Simulation summary

Q: What does r²SCAN give for Zr₂P₂S (I4/mmm)?
A: The mass per unit volume is 3.002 g/cm³, the average nearest-neighbor distance is 2.464 angstrom, the lattice parameter a is 4.959 angstrom, the c-axis lattice parameter is 12.43 angstrom and the average of the 4 shortest interatomic distances from the P site is 2.583 angstrom.

Q: What does BEEF-vdW give for ScIrFeGa (F-43m)?
A: The lowest zone-center optical phonon frequency (negative if imaginary) is 147.3 cm⁻¹.

Q: What does r²SCAN give for ordered Sc₀.₇₅Al₀.₂₅N (I4/mmm) ((001) in-plane biaxial strain of -0.5%)?
A: The E_strain is 0.842 meV per atom and the mean in-plane stress σ∥ (positive = tensile) is -2.241 GPa.

Q: What does HSE06 give for calcium tin oxide (R-3) (remark: without LO-TO splitting)?
A: The ω_max(Γ) is 633 cm⁻¹.

Task: estimate the LDA result for V₂Se₅ (C2/c).
Answer: magnetic moment 0.15 μ_B/atom

Task: estimate the r²SCAN result for Zr₃NbSi₄ (Pm).
Answer: average volume per atom 17.0 Å³/atom

Task: estimate the revTPSS result for CdAl₄P₄Te (R3m) (uniaxial [11-20] strain of -2%).
Answer: theoretical E_gap 0.00 eV

Q: What does HISS give for AgTeF₆ (Fm-3m) ((111) in-plane biaxial strain of +2.4%)?
A: The near-Fermi-level density of states (DOS, window half-width ≈ 0.2 eV) is 0.244 states/eV per atom, the E_strain is 0.973 meV per atom and the mean in-plane stress σ∥ (positive = tensile) is 0.303 GPa.

Q: What does SevenNet-l3i5 (machine-learned potential) give for Ba₂Cr₂OSe₂F₂ (I4/mmm) (remark: not the ground state)?
A: The B0 is 75 GPa.

Q: What does LDA give for CoPtSi4 (R-3m)?
A: The near-Fermi-level density of states (DOS, window half-width ≈ 0.2 eV) is 0.185 states/eV per atom.

Task: estimate the PBEsol on HSE06 bands + SOC result for TiGe₃C₄ (P3m1).
Answer: electron mobility averaged over all directions at 300 K 186.5 cm² V⁻¹ s⁻¹, electron mobility in the ab plane at 300 K 279.3 cm² V⁻¹ s⁻¹, electron mobility along the c axis at 300 K 0.904 cm² V⁻¹ s⁻¹, p-type carrier mobility at 300 K (orientational average) 130.5 cm² V⁻¹ s⁻¹, hole mobility perpendicular to the c axis at 300 K 186.7 cm² V⁻¹ s⁻¹ and μh (∥ c, 300 K) 18.21 cm² V⁻¹ s⁻¹

Q: What does GGA-PBEsol give for Al₆N₅P (P31m) ((0001) in-plane biaxial strain of +1.2%)?
A: The average volume per atom is 11.9 Å³/atom.

Task: estimate the GGA-PBEsol result for chalcopyrite copper aluminium diselenide (I-42d) ((100) in-plane biaxial strain of -2%).
Answer: average volume per atom 20.9 Å³/atom
In the lab, unstrained CuAlSe2 (I-42d) shows a volume of 21.54 Å³/atom (diffraction).

Task: estimate the GGA-PBEsol result for Ga₅P₂As₂Sb (R3m) ((10-10) in-plane biaxial strain of +0.5%).
Answer: theoretical E_gap 0.00 eV

Q: What does AM05 give for HfAuAg (I4mm)?
A: The average volume per atom is 17.8 Å³/atom.

Q: What does QSGW give for TaRhGe (F-43m)?
A: The theoretical direct band gap is 2.180 eV.